DFT results

[PBE] InGaNAs in R3m: mean atomic volume = 19.7 Å3/atom
[PET-OMAD-S (machine-learned potential)] HfSiC2 in R3m: mean atomic volume = 13.1 Å3/atom
[PET-OMAD-S (machine-learned potential)] Al2AsSb in R3m: mean atomic volume = 25.9 Å3/atom
[LDA] SrPbNb2O6 in Fm-3m: mean atomic volume = 12.8 Å3/atom
[PET-MAD-S 1.6+D3(BJ) (machine-learned potential)] BiAs3SeTe5 in Cm: mean atomic volume = 29.5 Å3/atom
[PBEsol] ScZrGa2 in Pmmm: mean atomic volume = 18.1 Å3/atom
[SevenNet-0 (machine-learned potential)] β-gallium oxide: mean atomic volume = 11.0 Å3/atom; vs experimental value: volume = 10.44 Å³/atom (273 K, diffraction)
[PBEsol] GeTiN2O in P21: mean atomic volume = 15.4 Å3/atom
[LDA] ZrPI in P3m1: mean atomic volume = 25.5 Å3/atom
[PBEsol] ScCu2InO4 in C2/m: mean atomic volume = 13.2 Å3/atom
[PET-OMAD-S (machine-learned potential)] diamond-cubic germanium: mean atomic volume = 22.8 Å3/atom; vs experimental value: volume = 22.64 Å³/atom (298 K, diffraction)
[PBE] In2GaAlN4 in Pm: mean atomic volume = 13.4 Å3/atom
[PBEsol] Ba2AgSb in Fm-3m: mean atomic volume = 34.2 Å3/atom
[LDA] alpha-tin monoxide: mean atomic volume = 16.7 Å3/atom; vs experimental value: volume = 18.13 Å³/atom (296 K, diffraction)
[PET-OMat-S (machine-learned potential)] Na2Pt in P63/mmc: mean atomic volume = 21.7 Å3/atom
[PBE+D3(BJ)] PdTiMoSe6 in Cm: mean atomic volume = 20.1 Å3/atom